DFT results

Compound  Space group  Theory  Volume [Å³ per atom]  measured
cubic EuBa8B6N12  Pm-3m, cubic  r2SCAN  18.6  -
rhombohedral cesium lithium gold fluoride Cs2LiAu3F12  R-3, rhombohedral  r2SCAN  17.1  -
triclinic PbLiP3O9  P-1, triclinic  r2SCAN  12.7  volume 12.63 Å³/atom (diffraction)
rhombohedral silver lead chloride Ag6PbCl8  R-3, rhombohedral  r2SCAN  24.0  -
rhombohedral yttrium cobalt germanide Y2Co3Ge  R-3m, rhombohedral  r2SCAN  16.6  -
orthorhombic intermetallic V7Ru5  Cmmm, orthorhombic  r2SCAN  13.3  -
Cs2LiScCl6  Fm-3m  r²SCAN+rVV10  26.3  Cs2LiScCl6 (R-3m): volume 27.66 Å³/atom (diffraction)
cubic intermetallic ScMgAuZn  F-43m, cubic  r2SCAN  17.9  -
LaHfCuAs3  P21/m  r2SCAN  22.5  -
rhombohedral sodium silver nickel fluoride Na3Ag3NiF8  R-3m, rhombohedral  r²SCAN+U  13.9  -
TlLa2CuSe4  Cmcm  r²SCAN+rVV10  28.3  -
cubic ZrMnF6  Fm-3m, cubic  r²SCAN+U  17.5  -
La5Al  Cmmm  r2SCAN  32.9  -
tetragonal intermetallic LaMg9Pd2  I41/amd, tetragonal  r2SCAN  21.6  -
monoclinic Cm3Si2S8I  C2/c, monoclinic  r2SCAN  23.5  -
hexagonal scandium tin bismuth nitride Sc4SnBiN2  P-6m2, hexagonal  r2SCAN  17.3  -